compound & space group & case & functional & result & expt. \\
\hline
hexagonal close-packed Lu & - & under 0.5 GPa pressure & PET-OMAD-S (machine-learned potential) & G_VRH 27.54 GPa; E_VRH 69.66 GPa; C11 90.84 GPa; C12 33.42 GPa; C13 23.72 GPa; C33 100.9 GPa & Lu (P63/mmc) at ambient pressure: shear modulus = 27.2 GPa (single crystal, Hill average of measured single-crystal constants), Young's modulus = 68.5 GPa (single crystal, Hill average of measured single-crystal constants), C11 = 86.2 GPa (single crystal), C13 = 28 GPa (single crystal); Lu (hcp, P63/mmc) at ambient pressure: C12 = 32 GPa (single crystal, 300 K), C33 = 80.86 GPa (single crystal, 300 K, adiabatic) \\
pyrite-type PtSb₂ & Pa3̄, no. 205 & - & PET-OMAD-S (machine-learned potential) & G_VRH 51.29 GPa; E_VRH 132.7 GPa; C11 184.3 GPa; C12 68.15 GPa; C44 47.20 GPa; Hill-averaged Poisson ratio 0.293 & C11 = 260 GPa (pyrite, single crystal, 298 K, ultrasonic pulse-echo), C12 = 68 GPa (pyrite, single crystal, 298 K, ultrasonic pulse-echo), C44 = 59 GPa (pyrite, single crystal, 298 K, ultrasonic pulse-echo) \\
AlSb & - & under 1 GPa pressure & DFT (PBEsol) & G_VRH 29.28 GPa; E_VRH 75.25 GPa; C11 85.03 GPa; C12 45.00 GPa; C44 37.78 GPa & AlSb (F-43m) at ambient pressure: shear modulus = 31.9 GPa, Young's modulus = 83 GPa (polycrystal, 298 K); AlSb (ZnS type, F-43m) at ambient pressure: C12 = 44.2 GPa (single crystal, adiabatic); AlSb (sphalerite, F-43m) at ambient pressure: C11 = 89.39 GPa (300 K, ultrasonic wave propagation), C44 = 41.55 GPa (300 K, ultrasonic wave propagation) \\
ordered InP₀.₅Sb₀.₅ & R3̄m, no. 166 & - & PET-OMat-S (machine-learned potential) & G_VRH 18.59 GPa; E_VRH 49.62 GPa; C11 81.94 GPa; C12 37.58 GPa; C13 36.62 GPa; C33 66.85 GPa & - \\